HSE gives orthorhombic RbNi3O6 in Cmcm a calculated electronic band gap of 2.28 eV.

r²SCAN predicts that hexagonal U2V in P6/mmm has a shear modulus μ of 144.6 GPa and an E-modulus of 341 GPa.

HSE gives tetragonal CsAgPdF4 in I-4m2 a calculated E_g^dir of 3.15 eV.

r²SCAN predicts that wolframite-type MnMoO4 in P2/c has a D_calc of 5.32 g/cm³ and a cohesive energy of 5.53 eV per atom. In experiments on MnMoO4 (C2/m), the density is 4.05 g/cm³.

r²SCANh predicts that orthorhombic PbBiO2Br in Cmcm has a net magnetic moment μ of 0.00 Bohr magnetons per atom.

GGA-PBE predicts that OH3Cl in R3m has a calculated E_g^dir of 5.53 eV.

r²SCAN gives hexagonal Mn2SbTe in P-6m2 (remark: the magnetic order is undecided) a largest atom-resolved magnetic moment of 4.21 μ_B, a saturation magnetic polarisation J_s of 0.00 T, an abs(P(E_F)) of 0.0 % and a magnetic energy difference ΔE = E_other − E_FM (lowest-energy other order) of -2 meV per magnetic atom.

r²SCAN+U gives rhombohedral KMnVO4 in R-3 a net magnetic moment μ of 0.00 Bohr magnetons per atom.

r²SCAN predicts that hexagonal UTa2B6 in P6/mmm has a net magnetic moment μ of 0.13 Bohr magnetons per atom.

GW (G₀W₀@r²SCAN) predicts that pseudowollastonite-type SrGeO3 has a calculated electronic band gap of 6.42 eV. Experimentally, it has a band gap of 5.2 eV (optical transmission).

r²SCAN+D4 gives triclinic LiH2PO4·H2O in P1 a formation energy from the elements of -1.69 eV per atom.

r²SCAN+rVV10 predicts that orthorhombic SrBiO2I in Cmcm has a D_calc of 6.66 g/cm³, an energy above the convex hull of competing phases of -102 meV atom⁻¹ and a cohesive energy of 4.39 eV per atom.

GGA-PBE gives hexagonal LaPdPb in P-62m a D_calc of 9.83 g/cm³, an energy above the convex hull of competing phases of -50 meV atom⁻¹, a cohesive energy of 4.39 eV per atom and an electronic density of states at the Fermi level N(E_F) of 0.36 per eV per atom.

r²SCAN+rVV10 gives monoclinic Fe(OH)2Cl in C2/m a largest atom-resolved magnetic moment of 3.86 μ_B, a saturation magnetic polarisation J_s of 0.00 T and a magnetic energy difference ΔE = E_other − E_FM (lowest-energy other order) of -62 meV per magnetic atom.

r²SCAN predicts that monoclinic Cs4Ni3PtO8 in Cm has a calculated electronic band gap of 0.58 eV.

r²SCAN predicts that ZrRhSi in Pnma has a net magnetic moment μ of 0.00 Bohr magnetons per atom.

r²SCAN+U predicts that rhombohedral FeRhO3 in R3m has a volume of 10.7 Å^3/atom.

r²SCAN gives Cs3Ca2Br4Cl3 in I4/mmm a net magnetic moment μ of 0.00 Bohr magnetons per atom.

r²SCAN+rVV10 gives triclinic TlSnF3 in P1 a D_calc of 6.70 g/cm³ and a cohesive energy of 3.95 eV per atom.

r²SCAN+D4 predicts that monoclinic SiAsH6I in Cm has a volume of 18.9 Å^3/atom.

r²SCAN predicts that rhombohedral Li2CdTi3O8 in R-3m has a net magnetic moment μ of 0.00 Bohr magnetons per atom.

r²SCAN+rVV10 predicts that rhombohedral Li2AuBr3 in R-3m has a D_calc of 5.33 g/cm³, an energy above the convex hull of competing phases of 57 meV atom⁻¹ and a cohesive energy of 3.06 eV per atom.

r²SCAN predicts that cubic TiAuAl in F-43m has a calculated electronic band gap of 0.85 eV.

r²SCAN+rVV10 gives Bi(OH)F2 in P212121 a D_calc of 7.44 g/cm³, an energy above the convex hull of competing phases of 25 meV atom⁻¹ and a cohesive energy of 3.87 eV per atom.